- Li$_{6}$Hf$_{2}$O$_{7}$ (C2/c, #15), ε_[100] = +2.4%, uniaxial: GGA-PBE cell volume per atom 10.5 Å3/atom
- rutile NiF2 (P42/mnm): SevenNet-l3i5 (machine-learned potential) cell volume per atom 11.5 Å3/atom; vs expt.: volume = 11.11 Å³/atom (diffraction)
- In2B2P3As (Pmm2): PET-OMat-S (machine-learned potential) cell volume per atom 18.7 Å3/atom
- BaB$_{2}$SnO$_{6}$ (R-3, #148): MACE-MPA-0 (machine-learned potential) cell volume per atom 13.4 Å3/atom
- AgBaLaTeO₆ (No. 216): r2SCAN meta-GGA cell volume per atom 14.6 Å3/atom
- LaNdO$_{3}$ (P3m1, #156), -0.5% equibiaxial strain in (0001): GGA-PBE cell volume per atom 15.9 Å3/atom
- HoCo5Si (P63/mmc): GGA-PBE cell volume per atom 12.9 Å3/atom
- ordered Sr$_{0.5}$Ca$_{0.5}$TiO$_{3}$ (P4mm, #99), +2.4% equibiaxial strain in (001): GGA-PBEsol cell volume per atom 12.0 Å3/atom
- NiPd (Pm-3m, #221), under an applied pressure of 1.5 GPa: MACE-MPA-0 (machine-learned potential) cell volume per atom 13.2 Å3/atom
- Sc6GaN7 (C2/m): GGA-PBEsol cell volume per atom 10.9 Å3/atom
- Re$_{3}$MoO$_{12}$ (P4/mmm, #123): GGA-PBEsol cell volume per atom 13.4 Å3/atom
- Zn2HgS2Se (Cm): r2SCAN meta-GGA cell volume per atom 22.5 Å3/atom
- AgPtFeF$_{6}$ (P-31c, #163): PBE+U cell volume per atom 14.2 Å3/atom
- RbWN$_{2}$F (P4/mmm, #123): r2SCAN meta-GGA cell volume per atom 13.7 Å3/atom
- Bi (Im-3m): PBE+D4 cell volume per atom 30.4 Å3/atom; vs expt.: Bi (R-3m): volume = 35.38 Å³/atom (diffraction)
- ordered Sn$_{0.75}$Ge$_{0.25}$O$_{2}$ (Immm, #71), +1% equibiaxial strain in (100): GGA-PBEsol cell volume per atom 11.7 Å3/atom
- SrCo$_{2}$As$_{2}$O$_{8}$ (P-1, #2): PBE+U cell volume per atom 13.5 Å3/atom; vs expt.: volume = 12.70 Å³/atom (diffraction)
- ordered MgCl$_{1.5}$Br$_{0.5}$ (P3m1, #156): PET-OMat-S+D3(BJ) (machine-learned potential) cell volume per atom 23.0 Å3/atom
- CSi$_{3}$ (P3m1, #156): GFN1-xTB (tight binding) cell volume per atom 16.3 Å3/atom
- SiO2 (P6222), at 4 GPa: BKS (force field) cell volume per atom 13.5 Å3/atom; vs expt.: SiO2 (P6222) at ambient pressure: volume = 13.23 Å³/atom (diffraction)
- stannite CuZn2GaSe4 (I-42m): GGA-PBE cell volume per atom 23.2 Å3/atom
- LiCaAuAl (F-43m, #216): GGA-PBE cell volume per atom 18.9 Å3/atom
- B2 nickel monoaluminide: GGA-PBEsol cell volume per atom 11.8 Å3/atom; vs expt.: volume = 11.96 Å³/atom (diffraction)
- cinnabar-type mercury(II) telluride, under an applied pressure of 4 GPa: r2SCAN meta-GGA cell volume per atom 28.7 Å3/atom; vs expt.: HgTe (F-43m) at ambient pressure: volume = 34.01 Å³/atom (diffraction)